vacancy-ordered double perovskite Cs2SnBr6 in Fm-3m | r²SCAN | formation energy from the elements -1.45 eV/atom
pyrochlore silver metaantimonate | PBE0 | formation energy from the elements -1.04 eV/atom
rock salt thorium nitride in Fm$\bar{3}$m, no. 225 | AM05 | formation energy from the elements -1.59 eV/atom; vs experiment: formation enthalpy -391.2 kJ/mol (298 K)
gallium monophosphide | OFR2 | formation energy from the elements -0.46 eV/atom; vs experiment: formation enthalpy -24.4 kcal/mol (sphalerite, 298 K, dissociation pressure)
sodium iridate in C2/m, no. 12 | SCAN | formation energy from the elements -1.41 eV/atom
RbOs$_{2}$O$_{6}$ β-pyrochlore | PBE | formation energy from the elements -1.23 eV/atom
α-ThSi2-type lanthanum disilicide in I4$_{1}$/amd, no. 141 | PBE | formation energy from the elements -0.67 eV/atom; vs experiment: formation enthalpy -183 kJ/mol (298 K)
L21 Co$_{2}$VGa | HSE06+D3 | formation energy from the elements -0.35 eV/atom; vs experiment: formation enthalpy -0.2943 eV/atom (powder, 298 K, high-temperature direct synthesis calorimetry)
double perovskite barium zinc tungstate | r²SCAN | formation energy from the elements -2.71 eV/atom
GdRh$_{2}$Si$_{2}$ in I4/mmm, no. 139 | r²SCAN | formation energy from the elements -1.17 eV/atom
BaV6O11 in P63/mmc | LAK | formation energy from the elements -2.83 eV/atom
MoOCl2 in C2/m | HSEsol | formation energy from the elements -1.39 eV/atom; vs experiment: formation enthalpy -126 kcal/mol, or -1.37 eV/atom (298 K)
matlockite-type strontium fluoride chloride | r2SCAN+rVV10 | formation energy from the elements -3.68 eV/atom
anosovite-type tritantalum pentanitride | revPBE | formation energy from the elements -0.90 eV/atom; vs experiment: formation enthalpy -849.8 kJ/mol (powder, high-temperature oxide melt drop solution calorimetry)
K$_{2}$EuGeSe$_{5}$ in P2$_{1}$/c, no. 14 | r2SCAN+rVV10 | formation energy from the elements -1.21 eV/atom
PrLuSe$_{3}$ in Cmcm, no. 63 | SCAN | formation energy from the elements -2.10 eV/atom